DFT results

blythite (Mn5Si3O12) / r2SCAN0 / theoretical VBM–CBM gap 3.99 eV
zincblende zinc(II) selenide / HSE06 hybrid DFT / theoretical VBM–CBM gap 2.30 eV; vs measured: band gap = 2.6 eV (cubic)
Ba2V4Te3O18 (C2/c) / HSEsol / theoretical VBM–CBM gap 4.23 eV
ordered Ba0.9Sr0.1TiO3 (P4) / HSEsol / theoretical VBM–CBM gap 3.34 eV
silver antimonate (Fd-3m) / HSE06, corrected for spin-orbit coupling / theoretical VBM–CBM gap 2.05 eV; vs measured: band gap = 2.3 eV (powder, spectroscopic ellipsometry)
CaSi2B2O8 (Pnma) / r2SCAN+rVV10 / theoretical VBM–CBM gap 6.43 eV
hexagonal cerium sesquioxide / vdW-DF2 / theoretical VBM–CBM gap 0.33 eV; vs measured: band gap = 2.4 eV (optical measurement)
2H-molybdenum diselenide (P63/mmc), lattice parameters and atomic positions from r2SCAN+rVV10 / G₀W₀@r2SCAN / theoretical VBM–CBM gap 1.30 eV; vs measured: band gap = 1.08 eV (2H, 300 K, photocurrent spectroscopy)
Cu12Sb4S13 (I-43m) / HSE06, corrected for spin-orbit coupling / theoretical VBM–CBM gap 0.00 eV
Mn3Ta2O8 (I41/a), on the r2SCAN+U structure / PBE0 / theoretical VBM–CBM gap 4.61 eV
euclase (BeAlSiO4(OH)) / AM05 / theoretical VBM–CBM gap 5.55 eV
rubidium tetrachlorocuprate (Cmce) / BEEF-vdW / theoretical VBM–CBM gap 0.43 eV
EuGa2Se4 (Fddd), lattice parameters and atomic positions from r2SCAN+rVV10 / B3LYP / theoretical VBM–CBM gap 2.22 eV
NiPS3 (C2/m) / PBE0 / theoretical VBM–CBM gap 3.79 eV; vs measured: optical gap = 1.6 eV (monoclinic)
hexagonal sodium antimonide / vdW-DF-cx / theoretical VBM–CBM gap 0.46 eV; vs measured: band gap = 1.1 eV (hexagonal, n-type photocathode)
silver(I) tungstate (Pnn2), structure relaxed at the r²SCAN level / B3LYP / theoretical VBM–CBM gap 3.25 eV; vs measured: optical gap = 3.22 eV (at an unstated temperature, on a commercial sample)
orthorhombic SiP (Cmc21) / HSE06 hybrid DFT / theoretical VBM–CBM gap 2.44 eV; vs measured: band gap = 1.71 eV
PbB4O7 (Pmn21) / PBE0 / theoretical VBM–CBM gap 6.34 eV
barium hydride (Pnma) / HSEsol / theoretical VBM–CBM gap 3.59 eV
Bi12GeO20 (I23) / revPBE / theoretical VBM–CBM gap 2.59 eV; vs measured: band gap = 3.25 eV (optical)
tetraindium triselenide (Pnnm) / B3LYP (remark: it relaxed far from the starting structure) / theoretical VBM–CBM gap 1.40 eV; vs measured: band gap = 0.65 eV
rock-salt VN (Fm-3m) / HSE06 hybrid DFT / theoretical VBM–CBM gap 1.35 eV; vs measured: band gap = 0 eV (NaCl type, a metal, no gap)
orthorhombic gadolinium scandate, structure relaxed at the r²SCAN level / B3LYP / theoretical VBM–CBM gap 6.40 eV
KInSe2 (C2/c) / revPBE+D3 (remark: it relaxed far from the starting structure) / theoretical VBM–CBM gap 1.57 eV; vs measured: KInSe2 (C2/c): optical gap = 2.71 eV (at an unstated temperature, from a Tauc plot of absorption, on a film)
PbFe12O19 (P63/mmc) / RPBE / theoretical VBM–CBM gap 0.19 eV; vs measured: band gap = 2.3 eV (n-type electrode)
BaAl4Se7 (Pc), on the r2SCAN+rVV10 structure / CAM-B3LYP / theoretical VBM–CBM gap 6.21 eV
wolframite indium tantalate (P2/c), structure relaxed at the r²SCAN level / evGW0 / theoretical VBM–CBM gap 5.96 eV
Ag2Nb(S2)(P2S6) (Pnma), structure relaxed at the r²SCAN level / CAM-B3LYP / theoretical VBM–CBM gap 5.59 eV
RbCuZrSe3 (Cmcm) / PBE0 / theoretical VBM–CBM gap 1.68 eV; vs measured: band gap = 0.95 eV (diffuse reflectance)
γ-BWO, structure relaxed at the r²SCAN level / PBEsol-1/2 / theoretical VBM–CBM gap 4.05 eV
indium(III) fluoride (R-3c) / revPBE+D3 / theoretical VBM–CBM gap 4.14 eV; vs measured: band gap = 8.2 eV
pyrochlore ytterbium titanate / rev-vdW-DF2 / theoretical VBM–CBM gap 0.00 eV